PBE0 run on RuGa2 (space group Fddd, no. 70) finished: volume = 13.9 Å³/atom
RPA run on downeyite (selenious anhydride), on the r2SCAN+rVV10 structure finished: formation energy = -0.75 eV/atom [experiment: formation enthalpy -225 kJ/mol (298 K)]
r2SCAN+D3 run on chalcopyrite CuGaS2 (space group I-42d) finished: highest phonon at Γ with LO-TO splitting = 397 cm⁻¹
hybrid DFT (HSE06) run on fluorite calcium difluoride finished: bulk modulus = 83 GPa [experiment: bulk modulus 82.71 GPa (single crystal)]
optB88-vdW run on TiMn2 Laves phase finished: magnetic moment = 0.00 μB/atom
HSE06+D3 run on caesium tetrachlorocuprate (Cs2CuCl4) (space group Pnma, no. 62) finished: spin moment of Cu = 0.67 μB
rev-vdW-DF2 run on trigonal dilithium hexafluorozirconate finished: formation energy = -3.55 eV/atom
DFT (LDA) run on Th3P4-type La3Se4 finished: magnetic moment = 0.00 μB/atom
SCAN run on hexagonal holmium manganite (space group P63cm, no. 185) finished: isotropic shear modulus = 80.2 GPa, isotropic Young's modulus = 209 GPa, isotropic Poisson's ratio = 0.302, elastic constant C11 = 241 GPa, elastic constant C12 = 121 GPa, elastic constant C13 = 135 GPa
optB86b-vdW run on barium manganese tetrafluoride (BaMnF4) (space group Cmc21, no. 36) finished: volume = 15.8 Å³/atom [experiment: volume 15.93 Å³/atom (255 K, diffraction)]
r2SCAN+rVV10 with independent particles and r2SCAN+rVV10's gap run on zirconium triselenide (ZrSe3) (space group P21/m, no. 11), on the r2SCAN+rVV10 structure finished: electronic permittivity = 10.6
r2SCAN+rVV10 run on Magnéli phase tetratitanium heptaoxide finished: cohesive energy = 6.92 eV per atom [experiment: cohesive energy 6.5843 eV per atom (triclinic, 0 K)]
B3LYP run on Dy3Ga5O12 (space group Ia-3d) finished: volume = 11.9 Å³/atom [experiment: volume 11.65 Å³/atom (300 K, diffraction)]
HISS run on marcasite-type ruthenium diarsenide, on the r2SCAN structure finished: calculated least direct gap = 1.80 eV
B3LYP run on Pb5S2I6 (space group C2/m) (remark: it relaxed far from the starting structure) finished: volume = 43.2 Å³/atom [experiment: volume 35.26 Å³/atom (diffraction)]
r2SCAN+D4 run on L12 FePd3 finished: spin moment of Fe = 3.56 μB, spin moment of Pd = 0.36 μB [experiment: ordered moment 2.73 μB (ordered AuCu3 type, for Fe), ordered moment 0.51 μB (Cu3Au type, for Pd, ordered state)]
optB88-vdW run on cadmium silicon diphosphide (CdSiP2) (space group I-42d, no. 122) finished: formation energy = -0.22 eV/atom [experiment: formation enthalpy -0.2819 eV/atom]
LAK run on orthorhombic perovskite sodium trifluoromanganate finished: volume = 12.5 Å³/atom [experiment: volume 12.76 Å³/atom (diffraction)]
PBE0 run on Cd4As2Br3 (space group Pa-3, no. 205) finished: calculated band gap = 2.47 eV
r2SCANh run on claudetite (arsenious oxide) finished: calculated band gap = 5.09 eV [experiment: band gap 4.0 eV (monoclinic)]
DFT (r2SCAN) run on rock-salt nickelous oxide finished: elastic constant C44 = 82.2 GPa, elastic constant C66 = 82.2 GPa [experiment: C44 105 GPa]
vdW-DF2 run on K4Ge(P2S6)2 (space group C2/c, no. 15) finished: calculated band gap = 1.66 eV [experiment: K4Ge(P2S6)2 (monoclinic): band gap 3.0 eV (single crystal)]
r2SCANh run on EuPO4 (space group P21/c) finished: calculated least direct gap = 1.81 eV
DFT (r2SCAN) run on perovskite europium(II) titanate (space group Pm-3m, no. 221) finished: cohesive energy = 6.53 eV per atom
OFR2 run on orthorhombic zinc monoantimonide finished: bulk modulus = 58 GPa [experiment: bulk modulus 54.8 GPa (roughly, at 300 K, from ultrasonic elastic constants)]
DFT-PBE run on X2-yttrium oxyorthosilicate (space group C2/c, no. 15) finished: lattice constant a = 14.510 Å, lattice constant b = 6.814 Å, lattice constant c = 10.520 Å, cell angle β = 122.09 degrees [experiment: a = 14.406, b = 6.728, c = 10.421 Å (diffraction, on the paper's own axes)]
HSE06+D3 run on alpha-Sr3(PO4)2 (space group R-3m) finished: isotropic shear modulus = 53.3 GPa, isotropic Young's modulus = 136 GPa, isotropic Poisson's ratio = 0.276, elastic constant C11 = 167 GPa, elastic constant C12 = 66.6 GPa, elastic constant C13 = 58.0 GPa
revPBE+D3 run on cubic mercury difluoride finished: lattice constant a = 5.641 Å [experiment: a = 5.54 Å (fluorite type)]
PBE+D3 run on α-zirconium monosilicide finished: formation energy = -1.04 eV/atom [experiment: formation enthalpy -37 kcal/mol, or -0.802 eV/atom (FeB type, 298 K)]
MS2 run on YNiSi3 (space group Cmmm, no. 65) finished: volume = 16.1 Å³/atom [experiment: YNiSi3 (Amm2): volume 16.59 Å³/atom (diffraction)]
optB86b-vdW run on Al2SiO4(OH)2 (space group Pnma, no. 62) finished: formation energy = -2.54 eV/atom
PET-OMATPES (a learned potential that was trained on r2SCAN), at its own relaxed structure and not DFT's run on LuAu2 (space group I4/mmm) finished: volume = 19.7 Å³/atom